DFT results

DFT (PBEsol) predicts that tetragonal calcium ruthenium phosphide (CaRu2P2) in I4/mmm, tetragonal (at the lattice parameters of CaCo2P2) (remark: without LO-TO splitting) has a top zone-centre optical mode of 476 1/cm.
r²SCAN+D3(BJ)-ATM gives monoclinic ZnCd2C3N6 in C2/m, monoclinic (+2% isotropic strain within the (010) plane) a ΔE vs. the undeformed cell of 6.969 meV/atom and an average in-plane stress (tensile positive) of 4.526 GPa.
DFT (PBEsol) predicts that cubic TiPtCuAl intermetallic in F-43m, cubic (remark: doubtful) has a ρ(300 K) of 152.0 μΩ·cm.
hybrid DFT (HSE06) gives tetragonal calcium iridium indium nitride (Ca2IrInN) in P4/mmm, tetragonal a bulk modulus of 79 GPa.
SevenNet-0 (machine-learned potential) gives hexagonal tantalum titanium vanadium nitride (TaTiVN3) in P-6, hexagonal (remark: without LO-TO splitting) a top zone-centre optical mode of 574 1/cm.
DFT (r2SCAN) gives hexagonal Fe3Pt3Sb2As in P-6, hexagonal a net magnetic moment μ of 0.95 μB/atom.
PET-OMAD-S (machine-learned potential) predicts that tetragonal Ge4SeTe3 in P4/mmm, tetragonal has an elastic constant C44 of 15.54 GPa, a Poisson's ratio ν_H in the Hill approximation of 0.276, a polycrystalline longitudinal sound velocity of 3.968 km/s, a S-wave velocity of the polycrystalline material of 2.208 km/s and a Θ_D (elastic) of 251.3 K.
DFT (r2SCAN) predicts that tetragonal SrMg6In2 intermetallic in P4/mmm, tetragonal has an electronic density of states near the Fermi level (within about 0.4 eV) of 0.386 states/eV per atom and a frequency of the highest optical mode at Γ in the computed cell of 246.2 1/cm.
PET-OMat-S (machine-learned potential) gives Ge5C3 in Cm a bulk modulus of 106 GPa.
PET-OMat-S (machine-learned potential) gives tetragonal WRh4 intermetallic in I4/m, tetragonal (at the lattice parameters of CrRh4) a lowest zone-center optical phonon frequency (negative if imaginary) of 150.4 1/cm.
Stillinger-Weber (force field) predicts that CdZn3S3Te in P3m1 (remark: without LO-TO splitting) has a top zone-centre optical mode of 441 1/cm.
DFT (r2SCAN) predicts that monoclinic IrAl3 intermetallic in P2/c, monoclinic has a ρ_calc of 7.856 g/cm3, an average nearest-neighbour interatomic distance of 2.617 Å, a cell length a of 4.594 Å, a cell length b of 5.378 Å, a unit-cell parameter c of 4.935 Å and a β (conventional cell) of 108.7 degrees.
hybrid DFT (HSE06) predicts that cubic HfTa3CN3 in Pm-3m, cubic has a Poisson's ratio ν_H in the Hill approximation of 0.287, a polycrystalline longitudinal sound velocity of 6.184 km/s, a S-wave velocity of the polycrystalline material of 3.379 km/s and a Θ_D (elastic) of 506.4 K.
DFT-LDA predicts that rhombohedral indium gallium aluminum phosphide (In3GaAlP5) in R3m, rhombohedral has an enthalpy of formation of -0.30 eV per atom.
HSE06+D3(BJ) predicts that tetragonal OBr2 in I41/amd, tetragonal has a V/N of 24.7 Å³ per atom.
PET-OMat-S (machine-learned potential) gives trigonal Ru2CuAl9 intermetallic in P-3m1, trigonal an enthalpy of formation of -0.28 eV per atom.
DFT-LDA gives tetragonal lanthanum yttrium scandium antimonide (LaY3Sc4Sb4) in I4mm, tetragonal an electronic density of states near the Fermi level (within about 0.4 eV) of 0.975 states/eV per atom.
DFT (r2SCAN) predicts that RhPd in R-3m has a (ρλ)_ab of 4.232 10⁻¹⁶ Ω m² and an out-of-plane (c-axis) ρλ product of 4.244 10⁻¹⁶ Ω m².
DFT (r2SCAN) gives Be2PN3 in Cmc21 (+0.75% uniaxial strain along [001]) a cell length a of 8.421 Å, a cell length b of 4.869 Å, a unit-cell parameter c of 4.598 Å, a ρ_calc of 3.207 g/cm3, an average nearest-neighbour interatomic distance of 1.661 Å and a shortest center-to-vertex distance in the N coordination polyhedron of 1.608 Å. In the lab, Be2PN3 (Cmc21) shows a = 8.461, b = 4.878, c = 4.569 Å (powder X-ray diffraction, on the paper's own axes).
DFT (PBEsol) gives tetragonal YCuOSe in P4/nmm, tetragonal (at a pressure of 2.5 GPa) a static dielectric constant κ of 17.8.
LAK gives γ′-TiCo3 (-1.2% isotropic strain within the (110) plane) (remark: doubtful) a net magnetic moment μ of 0.70 μB/atom.
MACE-MPA-0 (machine-learned potential) gives Nb11Os in Immm (at 3 GPa) (remark: without LO-TO splitting) a top zone-centre optical mode of 238 1/cm.
LDA (VWN) gives Pd2AuZn3 in P4/mmm (+1.5% biaxial strain in the (001) plane, other dimensions held) a computed VBM–CBM gap of 0.00 eV.
HISS predicts that hexagonal hafnium niobium carbide (HfNbC2) in P-6m2, hexagonal has an electronic density of states near the Fermi level (within about 0.2 eV) of 0.212 states/eV per atom and a ⟨v_F⟩ of 7.707 10⁵ m/s.